Task: estimate the r2SCAN+rVV10 result for the (110) face of MgVCo2 in P4/mmm (4.0-Å-thick slab) (remark: doubtful).
Answer: calculated E_gap 0.00 eV

Task: estimate the rev-vdW-DF2 result for CuSbSTe in C2/m.
Answer: volume 24.5 Å3/atom

Q: What does DFT (LDA) give for the (100) face of IrRhGe4 in I41/amd (8.3-Å-thick slab) (remark: doubtful: it includes the strain energy of another functional's geometry)?
A: The E_surf is 1.35 J/m^2.

Task: estimate the PBEsol+D3(BJ) result for the (110) face of MgSiO3 post-perovskite in Cmcm (10.3-Å-thick slab) (remark: doubtful: it includes the strain energy of another functional's geometry).
Answer: E_surf 2.37 J/m^2

Q: What does r2SCAN+D3(BJ)-ATM give for Rb2TiF5 in Immm?
A: The volume is 18.5 Å3/atom.

Q: What does DFT (r2SCAN) give for ZnIn2Se4 in P-42m?
A: The volume is 27.3 Å3/atom.
In experiments on ZnIn2Se4 (I-4), the volume is 26.60 Å³/atom (diffraction).

Task: estimate the DFT (PBEsol) result for FeRh4Si2 in R-3m.
Answer: bulk modulus B0 231 GPa

Q: What does hybrid DFT (HSE06) give for Hf2Ru in P4/mmm?
A: The density of states N(E) averaged over approximately EF ± 0.2 eV is 0.542 states/eV per atom.

Q: What does MGGAC give for YURh4B4C2 in Cmmm?
A: The net magnetic moment μ is 0.18 μB/atom.

Q: What does r2SCAN+SOC give for the (10-10) face of LaCuIn in P-62m (6.4-Å-thick slab)?
A: The density of states N(E) averaged over approximately EF ± 0.2 eV is 0.930 states/eV per atom.

Task: estimate the MACE-MPA-0 (machine-learned potential) result for LaIn6 in P4/nbm.
Answer: ΔHf -0.22 eV atom⁻¹

Q: What does DFT (r2SCAN) give for a neutral O vacancy in BaIrGaO6 in P312 (27-atom cell, from the pure elements)?
A: The formation enthalpy is 0.92 eV.

Q: What does DFT (r2SCAN) give for La2RhAgBi4 in P-4m2?
A: The density of states N(E) averaged over approximately EF ± 0.4 eV is 0.617 states/eV per atom.

Task: estimate the HSE12s result for the (110) surface of LaAu2 in Imma (9.8 Å film).
Answer: density of states N(E) averaged over approximately EF ± 0.2 eV 0.579 states/eV per atom

Task: estimate the hybrid DFT (HSE06) result for the (10-10) face of NiAs-type NbS in P63/mmc (8.5-Å-thick slab).
Answer: work function φ 4.16 eV

Q: What does rVV10 give for Ca4H2F2BrCl3 in Fmm2?
A: The Voigt–Reuss–Hill shear modulus is 23.24 GPa, the isotropic Young's modulus in the Voigt–Reuss–Hill (VRH) scheme is 59.16 GPa, the frequency of the highest optical mode at Γ in the computed cell is 1004 1/cm, the ΔE_mix vs. P-4m2 Ca2HFBr2 and P-4m2 Ca2HFCl2 is 7.553 meV/atom and the Poisson's ratio (Voigt–Reuss–Hill average) is 0.273.

Q: What does r2SCAN+SOC give for Sc2ZrAl6 in P6/mmm?
A: The density of states N(E) averaged over approximately EF ± 0.4 eV is 0.346 states/eV per atom.

Q: What does DFT (r2SCAN) give for Ca3ScCoO6 in R-3c?
A: The length of lattice vector a is 9.143 Å and the lattice parameter c is 10.49 Å.

Q: What does DFT (r2SCAN) give for a Cd dopant on a Zn site in Mo3Zn in Pm-3n (1 of 8 replaced)?
A: The substitution energy is 1.35 eV.

Task: estimate the r2SCAN+SOC result for a neutral Pt vacancy (next to 4 Mg and 8 Pt) in MgPt6Al in P4/mmm (32-atom cell, from the pure elements).
Answer: formation enthalpy 1.93 eV

Q: What does DFT (r2SCAN) give for TaVSi in P-62m?
A: The net magnetic moment μ is 0.41 μB/atom.

Q: What does hybrid DFT (HSE06) give for the (11-20) face of LaYPS in R3m (6.1-Å-thick slab)?
A: The work function φ is 2.88 eV.

Q: What does r2SCAN+SOC give for the (001) surface of Ti2Sn in I4/mmm (9.0 Å film)?
A: The work function φ is 3.51 eV.

Task: estimate the hybrid DFT (HSE06) result for the (100) surface of FePtCu in Imm2 (4.0 Å film) (remark: doubtful: it includes the strain energy of another functional's geometry).
Answer: E_surf 1.85 J/m^2